Within PBEsol, SnSi2C3 [I-4m2] (-2.4% biaxial strain in the (001) plane) is found to have a lattice constant a of 3.153 Å, a c of 14.09 Å, a crystallographic density Dx of 5.002 g cm⁻³, an average nearest-neighbour interatomic distance of 1.927 Å, a minimum first-shell coordination distance d_min of C of 1.884 Å and a maximum distance from C to its first-shell neighbors of 2.119 Å.

Within MACE-MPA-0 (machine-learned potential), RuFe [Cm] is found to have a volume of 12.7 Å3/atom.

Within PBE, Pt2Ru3 [I4/mmm] is found to have a density of states N(E) averaged over approximately EF ± 0.2 eV of 1.147 states/eV per atom.

Cu4In3AlO8 [P2/m] (at 6 GPa) was studied in PBEsol, where its volume equals 12.2 Å3/atom.

Mg2ZrSiO6 [R3] was studied in SevenNet-0+D3(BJ) (machine-learned potential), where its Voigt–Reuss–Hill shear modulus equals 83.51 GPa, its Young's modulus E in the Hill approximation equals 210.5 GPa, its single-crystal elastic constant C11 equals 319.9 GPa, its single-crystal elastic constant C12 equals 138.9 GPa, its single-crystal elastic constant C13 equals 71.83 GPa and its single-crystal elastic constant C33 equals 185.9 GPa.

Within PBEsol, CaZn3O4 [C2/m] (remark: doubtful) is found to have a mh* (harmonic average over directions) of 0.836 m0.

LaBiSc2O6 [I-42m] was studied in PBEsol, where its volume equals 12.9 Å3/atom.

Within CHGNet 0.3.0+D3(BJ) (machine-learned potential), LaSb5O12 [R-3m] (-2.4% biaxial strain in the (0001) plane) is found to have a strain energy of 10.43 meV per atom and a half-trace of the in-plane stress tensor (compression negative) of -4.998 GPa.

Within PBE, MgCdSn2O6 [R3] is found to have a K0 of 132 GPa.

ordered Ge0.25Si0.75 [P3m1] (+1% biaxial strain in the (10-10) plane) was studied in LDA, where its lowest zone-centre optic mode frequency (negative when imaginary) equals 89.10 1/cm.

CdSiS2 [P-6m2] was studied in rev-vdW-DF2, where its crystallographic density Dx equals 3.852 g cm⁻³, its average nearest-neighbour interatomic distance equals 2.378 Å, its lattice constant a equals 4.094 Å, its c equals 12.15 Å and its average first-shell bond length around the S site equals 2.470 Å.

Within r²SCAN, CuSbS2 [R3m] (at 8 GPa) is found to have a volume change of -11.51 %.

BaTiO3 [Amm2] was studied in LDA, where its formation enthalpy equals -3.48 eV/atom. When BaTiO3 (P4mm) is measured, the formation enthalpy is -1660 kJ/mol (298 K, Barin's thermochemical tables).

ordered Mg0.5Zn0.5O [Cm] (-1% biaxial strain in the (100) plane) was studied in r²SCAN, where its volume equals 11.7 Å3/atom.

Within PBE+D3(BJ), ScB3N4 [Imm2] is found to have a volume of 10.4 Å3/atom.

Within r²SCAN, HfVN2 [R-3m] is found to have a crystallographic density Dx of 10.51 g cm⁻³, an average nearest-neighbour interatomic distance of 2.156 Å, a lattice constant a of 3.100 Å, a c of 14.66 Å and an average distance from the Hf site to its 6 nearest neighbors of 2.189 Å.

ordered PdSe1.5S0.5 [P2_1] (+0.75% biaxial strain in the (001) plane) was studied in rev-vdW-DF2, where its maximum distance from Se to its first-shell neighbors equals 2.516 Å and its lattice strain perpendicular to the (001) planes equals -1.710 %.

Cd2SnGeO6 [R3] (at 8 GPa) was studied in PBE, where its lattice constant a equals 5.413 Å, its c equals 13.25 Å, its crystallographic density Dx equals 7.586 g cm⁻³, its average nearest-neighbour interatomic distance equals 1.980 Å, its minimum first-shell coordination distance d_min of Sn equals 2.060 Å and its maximum distance from Sn to its first-shell neighbors equals 2.062 Å.

Within revPBE, a nanosheet of MoTiSe4 (on the lattice of HfTiSe4) is found to have a density of states N(E) averaged over approximately EF ± 0.2 eV of 0.624 states/eV per atom, an electron spin polarization in an energy window around EF of 3.97 % and a largest on-site spin moment of 0.950 μB.

Within PET-OMat-S (machine-learned potential), GeBi2Se2Te2 [I-4m2] is found to have a formation enthalpy of -0.11 eV/atom.

WTeCrMoS12 [P4] was studied in SCAN (remark: doubtful: the smearing may have much effect on the result), where its calculated minimum direct energy gap equals 0.206 eV.

A sheet of FeCl3 was studied in PBE, where its lattice constant a equals 6.202 Å, its average nearest-neighbour interatomic distance equals 2.398 Å and its vertical distance between the top and bottom atoms equals 2.732 Å.

Within LAK, CoFe [Cmmm] (+4.5% uniaxial strain along [100]) is found to have a calculated Eg of 0.00 eV. As measured, unstrained CoFe (phase not stated) has a band gap of 0 eV (metallic, no gap).

Ti3VO8 [P-4m2] was studied in MACE-MPA-0 (machine-learned potential), where its volume equals 11.7 Å3/atom.

ordered Sn0.5Ge0.5Se [Pmc2_1] (-4.5% uniaxial strain along [100]) was studied in LDA, where its lowest zone-centre optic mode frequency (negative when imaginary) equals 33.42 1/cm.

Within PBEsol, B2NP [Cm] (-0.75% biaxial strain in the (001) plane) is found to have a maximum distance from B to its first-shell neighbors of 1.935 Å and a lattice strain perpendicular to the (001) planes of 0.299 %.

Within MACE-MPA-0 (machine-learned potential), SnSi4Ge5 [R3m] is found to have a formation enthalpy of 0.05 eV/atom.

Sc2InN3 [C2/m] was studied in RPBE, where its calculated Eg equals 1.47 eV.

Li3Ag [P6_3/mmc] was studied in SevenNet-l3i5 (machine-learned potential), where its K0 equals 26 GPa.

Within PET-OMAD-S (machine-learned potential), VMoC2 [P4/mmm] (+0.75% biaxial strain in the (110) plane) is found to have a strain energy of 2.249 meV per atom and a half-trace of the in-plane stress tensor (compression negative) of 4.925 GPa.

SrSc2NbO6 [R32] was studied in SevenNet-l3i5 (machine-learned potential), where its volume equals 13.2 Å3/atom.

Within PBE, FePtGe2 [P2_1] (+1.2% biaxial strain in the (001) plane) is found to have a lattice constant a of 4.848 Å, a unit-cell edge length b of 4.766 Å, a c of 5.221 Å, a crystallographic density Dx of 10.91 g cm⁻³, an average nearest-neighbour interatomic distance of 2.446 Å and a minimum first-shell coordination distance d_min of Fe of 2.417 Å.